Computed values

- TaGeW2Si2 (Amm2), at 15 GPa: PBEsol density of states within about 0.2 eV of the Fermi energy 0.552 states/eV per atom
- Sc8Si (I4/mmm, No. 139), on the lattice of Hf8Si: r²SCAN+SOC calculated bandgap energy 0.00 eV
- MnPdNi6 (P-6m2, No. 187): OFR2 magnetic moment per atom 0.96 Bohr magnetons per atom
- IrSnTe4 (P2/m): HSE06+D3(BJ) softest optical mode frequency at q = 0 (negative if unstable) 79.17 1/cm
- Hf2Sn (I4/mmm, No. 139), +3% biaxial strain in the (001) plane: MACE-MPA-0 (machine-learned potential) volume 22.4 Å³ per atom
- moganite (SiO2) (C2/c), -3% uniaxial strain along [100]: r2SCAN volume 12.4 Å³ per atom; vs measured: unstrained SiO2 (C2/c): volume = 12.67 Å³/atom (298 K, diffraction)
- Ba2LaNbO6 (C2/m, No. 12), +1.5% uniaxial strain along [010]: PBEsol volume 15.9 Å³ per atom; vs measured: unstrained Ba2LaNbO6 (C2/m): volume = 15.61 Å³/atom (300 K, diffraction)
- Co5Cu3 (R-3m, No. 166), +0.75% biaxial strain in the (0001) plane: PBEsol volume 10.9 Å³ per atom
- SrFeAlSe4 (P4/nbm, No. 125), at 2 GPa: rSCAN volume 25.6 Å³ per atom
- Ca2CuF8 (C2/m): AM05 (remark: doubtful: it includes the strain energy of another functional's geometry) ΔE_f -2.73 eV atom⁻¹
- Ba2BiTaO6 (C2/m, No. 12), +1% uniaxial strain along [100]: HSE06 calculated bandgap energy 3.49 eV; vs measured: Ba2BiTaO6 (R-3): band gap = 3.2 eV (film, 40 nm, optical absorption)
- Nb2WCo5 (Imm2, No. 44), on the lattice of Nb2WMo5: r²SCAN+rVV10 magnetic moment per atom 1.20 Bohr magnetons per atom